Simulation summary

We ran DFT-PBE on DyFeAs3 (space group C2/m) and found that its volume is 18.8 Å³/atom.

When Bi2SbGaTe6 (space group Cm) (-1.5% biaxial strain in the (100) plane) is calculated with rev-vdW-DF2, the volume is 32.2 Å³/atom.

When Bi2RuVO6 (space group P4/mmm) (at 8 GPa) is calculated with DFT-PBEsol, the volume is 11.4 Å³/atom.

We ran DFT (LDA) on Co2PtRuSi4 (space group Pm) and found that its volume is 12.5 Å³/atom.

We ran DFT-PBEsol on Sr2SnZrO6 (space group Fm-3m) and found that its volume is 13.7 Å³/atom.

When GeSb2SeTe3 (space group Imm2) is calculated with PET-OMat-S (machine-learned potential), the volume is 32.5 Å³/atom.

When Rh6B2Sn5 (space group P-62m) (+0.8% uniaxial strain along [11-20]) is calculated with DFT-PBEsol, the volume is 16.1 Å³/atom. As measured, unstrained Rh6B2Sn5 (P-62m) has a volume of 15.92 Å³/atom (diffraction).

When tetragonal yttrium niobate (space group I41/a) (at 5 GPa) is calculated with DFT (r2SCAN), the volume is 12.0 Å³/atom. Measurements on YNbO4 (C2/c) at ambient pressure find a volume of 12.36 Å³/atom (diffraction).

We ran DFT-PBEsol on B2 ScRu (space group Pm-3m) (+3% biaxial strain in the (111) plane) and found that its volume is 16.4 Å³/atom. Measurements on unstrained ScRu (Pm-3m) find a volume of 16.43 Å³/atom (diffraction).

When SrPd2Ga2 (space group I4/mmm) is calculated with DFT (r2SCAN), the volume is 20.2 Å³/atom.

We ran DFT (r2SCAN) on ZrTi3Si8 (space group Amm2) (-0.8% uniaxial strain along [010]) and found that its volume is 14.8 Å³/atom.

We ran PET-OMat-S (machine-learned potential) on Al2AsSb (space group C222) (-4.5% uniaxial strain along [100]) and found that its volume is 26.3 Å³/atom.

We ran PET-MAD-S 1.6 (machine-learned potential) on ZrSi3C4 (space group P3m1) and found that its volume is 11.8 Å³/atom.

When W3Ta3Co7 (space group R3m) is calculated with PET-OMat-S (machine-learned potential), the volume is 13.2 Å³/atom.

We ran PBE+D3(BJ) on WTiS2Se2 (space group P-6m2) and found that its volume is 19.1 Å³/atom.

We ran DFT-PBE on CoNiTe2 (space group P-3m1) (-1% uniaxial strain along [0001]) and found that its volume is 18.0 Å³/atom.

We ran DFT-PBEsol on GeSe2 (germanium diselenide) (space group P6222) and found that its volume is 34.1 Å³/atom.

When ZrNb3Al2C2 (space group P3m1) is calculated with DFT-PBEsol, the volume is 14.9 Å³/atom.

When spinel magnesium indium sulfide is calculated with DFT (r2SCAN), the volume is 22.5 Å³/atom. In experiments on it, the volume is 21.80 Å³/atom (diffraction).

We ran DFT-PBEsol on Ta4AlC3 (space group P63/mmc) (-2.4% biaxial strain in the (0001) plane) and found that its volume is 12.2 Å³/atom. When unstrained Ta4AlC3 (P63/mmc) is measured, the volume is 12.64 Å³/atom (293 K, diffraction).

When MoVSSe3 (space group P3m1) is calculated with PBE+D3(BJ), the volume is 18.8 Å³/atom.

We ran DFT-PBE on Ba2Ge (space group Pnma) and found that its volume is 40.0 Å³/atom. Experimentally, it has a volume of 38.42 Å³/atom (diffraction).

When VNbO4 (space group Cmmm) (+1.2% uniaxial strain along [100]) is calculated with DFT-PBEsol, the volume is 10.8 Å³/atom.

We ran PET-OMat-S (machine-learned potential) on B1 niobium carbide and found that its volume is 11.4 Å³/atom. Measurements on it find a volume of 11.16 Å³/atom (diffraction).

When Li2MnFeO4 (space group I-4m2) is calculated with DFT-PBE, the volume is 9.0 Å³/atom.

We ran PET-OMat-S (machine-learned potential) on MnRuPtNi5 (space group Immm) and found that its volume is 12.2 Å³/atom.

We ran DFT-PBEsol on HfNbSiGe (space group Pmm2) and found that its volume is 16.7 Å³/atom.

We ran DFT-PBEsol on L10 iron platinum and found that its volume is 13.4 Å³/atom. As measured, it has a volume of 13.80 Å³/atom (diffraction).

When CdAl2Bi2 (space group Cmmm) is calculated with DFT (r2SCAN), the volume is 26.9 Å³/atom.

We ran DFT-PBE on RbScHf2O6 (space group Amm2) and found that its volume is 14.2 Å³/atom.

When SrTiO3 (space group R3m) is calculated with AM05, the volume is 11.9 Å³/atom. In the lab, SrTiO3 (Pm-3m) shows a volume of 11.91 Å³/atom (diffraction).

We ran MACE-MPA-0+D3(BJ) (machine-learned potential) on MgZnO2 (space group Pm) (-2.25% biaxial strain in the (001) plane) and found that its volume is 11.7 Å³/atom.